First-principles data

MoCoSi(110) surface (F$\bar{4}$3m), slab thickness = 9.8 Å by PBE -> average nearest-neighbor distance 2.333 Å, vertical distance between the film's topmost and bottommost nuclei 8.038 Å, minimum distance between any two atoms 2.247 Å
CaCdI4 (P2/m), sheet, 3 layers by PET-MAD-S 1.6+D3(BJ) (machine-learned potential) -> cleaving energy 0.20 J m-2
GeSi$_{7}$ (Pm), $\mathrm{Ga_{Ge}}$ defect (site 2 of 2), substituted fraction x = 1/4 by PBEsol -> lattice parameter a 7.742 Å, length of lattice vector b 3.838 Å, cell parameter along the c axis 10.97 Å, ΔV/V (per-atom volumes) 0.088 %
silver (I4/mmm) by PBE -> atomic volume 17.8 Å3/atom; vs experimental value: Ag (Fm-3m): volume 17.06 Å³/atom (diffraction)
CoAuIn$_{2}$Al$_{2}$ (R$\bar{3}$m) by r2SCAN -> heat of formation -0.21 eV/atom
GeSi$_{4}$C (P3m1), $\mathrm{Al_{Ge}}$ defect, substituted fraction x = 1/4 by r2SCAN -> substitutional energy 0.09 eV
TaMoSe$_{2}$Te$_{2}$ (P$\bar{6}$m2), $\mathrm{Mo_{Te}}^{×}$ defect, 24-atom supercell, referenced to the pure elements by vdW-DF-C09 (remark: doubtful: it includes the strain energy of another functional's geometry) -> formation energy 2.19 eV
cesium tetrafluorobromate (Immm), $\mathrm{V_{Br}}^{×}$ defect (site 1 of 2), 24-atom supercell, referenced to the pure elements by SevenNet-l3i5 (machine-learned potential) -> formation energy 4.89 eV
Cd5SeTe4 (Cm) by PBE -> lattice parameter a 15.32 Å, length of lattice vector b 4.626 Å, cell parameter along the c axis 11.31 Å
MgZnTi$_{2}$O$_{6}$ (R3) by PBE -> atomic volume 10.6 Å3/atom
TiSnSe$_{4}$ (P$\bar{3}$m1), $\mathrm{Sb_{Se}}$ defect (next to 3 Ti), substituted fraction x = 1/16 by r2SCAN+rVV10 (remark: doubtful: it includes the strain energy of another functional's geometry) -> substitutional energy 2.06 eV
monoclinic Bi2 S1 Sb2 Se1 Te4 (#8) by MACE-MPA-0+D3(BJ) (machine-learned potential) -> atomic volume 30.2 Å3/atom
Hf$_{5}$NbN$_{6}$ (C2/m) by SevenNet-0 (machine-learned potential) -> lowest optical phonon frequency at Γ (imaginary shown as negative) -73.58 1/cm
V$_{2}$CP MAX phase(11$\bar{2}$0) surface, slab thickness = 6.1 Å by PBEsol -> average nearest-neighbor distance 2.065 Å, vertical distance between the film's topmost and bottommost nuclei 5.037 Å, minimum distance between any two atoms 1.954 Å
α-MgH2 (P42/mnm), (100) surface, 6.7 Å film by HSE06 -> calculated energy band gap 4.26 eV
W$_{3}$Mo$_{2}$ (C2/m) by PET-OMat-S (machine-learned potential) -> atomic volume 16.0 Å3/atom
MoGe (P213), (001) surface, 7.4 Å film by PBE (remark: doubtful: it includes the strain energy of another functional's geometry) -> surface energy 1.68 J m-2
ScAl (R-3m) by rSCAN -> mean density of states in a window of roughly ±0.4 eV centred on E$_{F}$ 0.429 states/eV per atom
Ga5P4Sb (Imm2) by PBE -> heat of formation -0.33 eV/atom
LiBeAs (P4/nmm), $\mathrm{V_{Li}}^{×}$ defect, 48-site supercell by LDA -> calculated maximum bandgap in the neighbourhood of the Fermi energy 1.141 eV, calculated E$_{LUMO}$ − E$_{HOMO}$ 0.000 eV
Al₂GaInO₆ (Cm), substitutional N impurity at the O site (next to 2 Al, 1 Ga and 1 In), 1 in 18 by PBEsol -> net spin magnetic moment per cell 1 μB, maximum atom-resolved spin moment 0.431 μB
Nb$_{6}$AlSiC$_{4}$ (P$\bar{6}$m2), $\mathrm{Pb_{Al}}$ defect, substituted fraction x = 1/4 by PBE -> lattice parameter a 3.144 Å, cell parameter along the c axis 18.83 Å, average distance from the dopant site to its 12 nearest neighbors 3.054 Å, ΔV/V (per-atom volumes) 1.105 %
Ag$_{3}$Au$_{2}$CuSn$_{6}$ (R$\bar{3}$) by r2SCAN (remark: doubtful: the cell and its end members may not have kept one structure) -> energy of mixing ΔE$_{mix}$ (reference states: Au$_{5}$CuSn$_{6}$ and Ag$_{5}$CuSn$_{6}$, both in space group R$\bar{3}$) -22.85 meV per atom
wurtzite InAs (P63mc), (10-10) surface, 3.7 Å film by PBEsol -> E$_{vac}$ − E$_{VBM}$ 5.06 eV; vs experimental value: InAs (F-43m): ionisation energy 5.3 eV (photoemission threshold)
rock-salt HfC (Fm-3m), (110) surface, 4.9 Å film by PBE (remark: doubtful: it includes the strain energy of another functional's geometry) -> surface energy 3.93 J m-2; vs experimental value: HfC (phase not stated): mean surface energy 1.825 J/m² (1773 K, multiphase equilibrium)
Fe$_{2}$CoNiB$_{2}$ (Cm) by LDA -> mean density of states in a window of roughly ±0.4 eV centred on E$_{F}$ 0.781 states/eV per atom, DOS spin polarization near E$_{F}$ -43.16 %, maximum atom-resolved spin moment 2.167 μB
Ti$_{2}$S$_{3}$Se (P3m1), $\mathrm{V_{S}}^{×}$ defect (site 1 of 3), 24-site supercell by r2SCAN+D3(BJ) -> average outward breathing displacement of the defect's nearest neighbours 0.205 Å, largest displacement magnitude among host-lattice atoms 0.209 Å
gamma-titanium aluminide by PBEsol (remark: doubtful: it includes the strain energy of another functional's geometry) -> heat of formation -0.41 eV/atom; vs experimental value: formation enthalpy -72.7 kJ/mol, or -0.377 eV per atom
SnGeO$_{4}$(100) surface (Cmmm), slab thickness = 9.8 Å by PBE0@PBE -> conduction band minimum below the vacuum level 6.84 eV
HfZrP$_{2}$Cl$_{2}$ (Pm), 2D sheet, 2 monolayers by PBE (remark: doubtful) -> E$_{vac}$ − E$_{VBM}$ 6.78 eV
LiInBr$_{2}$I$_{2}$ (P2/m), 2D sheet, 2 monolayers by PBE+D3(BJ) -> E$_{vac}$ − E$_{VBM}$ 6.66 eV
CaBe$_{2}$Ge$_{2}$(100) surface (P4/nmm), slab thickness = 6.0 Å by PBEsol+D3(BJ) -> mean density of states in a window of roughly ±0.2 eV centred on E$_{F}$ 0.364 states/eV per atom